Calculated properties

W$_2$MoSi$_6$(001) (space group C222, orthorhombic), 13.2 Å thick layer by PBE => electron work function 4.26 eV
WNbTe4 (space group Pmn21), nanosheet, 2-layer stack by PBE => electron work function 4.63 eV
hexagonal close-packed Pb(0001), 14.6 Å thick layer by LDA => electron work function 4.06 eV [measured: Pb (Fm-3m): work function = 4.14 eV (photoelectric)]
ZrSeTe (space group P3m1), sheet, 4 layers by optB88-vdW (remark: doubtful) => electron work function 5.04 eV
Ta$_2$NbC$_3$(010) (space group Immm, orthorhombic), 6.7 Å thick layer by PBE => electron work function 3.49 eV
Lu (space group P63/mmc), (0001) surface, 16.4 Å film by revPBE => electron work function 3.10 eV [measured: Lu (P63/mmc): work function = 3.3 eV (experimental value quoted from Michaelson's 1977 compilation)]
ScSe, (110)-oriented slab, thickness t ≈ 12 Å by LDA => electron work function 3.45 eV
Na$_6$ZnSn$_2$(010) (space group C2/m, monoclinic), 8.1 Å thick layer by r2SCAN => electron work function 3.20 eV
orthorhombic NiGe(010), 7.0 Å thick layer by LDA => electron work function 4.61 eV
rock-salt YN (space group Fm-3m), (110) surface, 15.6 Å film by PBE => electron work function 2.73 eV
TiIrSi2 (space group P21/m), (010) surface, 4.0 Å film by PBEsol => electron work function 4.92 eV
PdAuCu$_2$Sn$_2$(100) (space group I4mm, tetragonal), 4.0 Å thick layer by PBE => electron work function 4.30 eV
NbW2SiGe5 (space group Cm), (010) surface, 9.3 Å film by PBEsol => electron work function 4.34 eV
NiCu$_3$(11$\bar{2}$0) (space group R$\bar{3}$m, rhombohedral), 6.2 Å thick layer by r2SCAN (remark: doubtful: the cells may be in different spin or electronic states, so their differences needn't come from the stated change) => electron work function 4.43 eV
ZnNiTe$_2$(10$\bar{1}$0) (space group P$\bar{3}$m1, trigonal), 3.7 Å thick layer by r2SCAN => electron work function 4.59 eV
SiC (space group R-3m), (11-20) surface, 13.9 Å film by r2SCAN => electron work function 4.89 eV [measured: SiC (4H, P63mc): work function = 4.5 eV]
CoAl(10$\bar{1}$0) (space group R$\bar{3}$m, rhombohedral), 5.4 Å thick layer by PBEsol => electron work function 4.29 eV
Zr$_3$CN$_2$(001) (space group Immm, orthorhombic), 4.9 Å thick layer by PBE => electron work function 2.68 eV
PtZnAl$_4$, (100)-oriented slab, thickness t ≈ 9 Å by RPBE => electron work function 4.00 eV
beta-Sn$_3$N$_4$(0001), 5.2 Å thick layer by PBEsol+D3 => electron work function 5.60 eV
HfTiTe$_4$, neutral titanium vacancy defect (v$_{\mathrm{Ti}}$) in a sheet, 36 atoms/cell by r2SCAN+D3(BJ) => electron work function 5.16 eV
LuNi$_2$B$_2$C(100) (space group I4/mmm, tetragonal), 6.9 Å thick layer by PBEsol => electron work function 4.39 eV
HfZr$_2$TiN$_2$(010) (space group Amm2, orthorhombic), 11.4 Å thick layer by optB88-vdW => electron work function 2.80 eV
Li$_2$Sn$_5$(100) (space group P4/mbm, tetragonal), 10.2 Å thick layer by r2SCAN => electron work function 3.86 eV
Ge$_2$Sb$_2$Te$_5$(010) (space group Cm, monoclinic), 9.0 Å thick layer by PBE+rVV10L => electron work function 4.61 eV [measured: Ge2Sb2Te5 (metastable rock salt, Fm-3m): work function = 5.1 eV (film, (111) face, laser photoemission)]
Ag, (0001)-oriented slab, thickness t ≈ 7 Å by PBE => electron work function 4.53 eV
white tin (Sn), (110) surface, 8.2 Å thick layer by PBEsol => electron work function 4.43 eV [measured: Sn (I41/amd): work function = 4.43 eV (contact potential difference)]
VMn(110) (space group Pm$\bar{3}$m, cubic), 6.1 Å thick layer by PBE (remark: doubtful) => electron work function 4.77 eV
TiCu, (001)-oriented slab, ~12 Å thick, outermost Ti replaced by W by PBEsol => electron work function 4.58 eV
YScN$_2$(110) (space group P4/mmm, tetragonal), 21.3 Å thick layer by PBEsol => electron work function 3.28 eV
AgInSn(11$\bar{2}$0) (space group P3m1, trigonal), 8.7 Å thick layer by PBEsol => electron work function 4.20 eV
AlCu (space group R-3m), (11-20) surface, 4.2 Å film by vdW-DF => electron work function 4.35 eV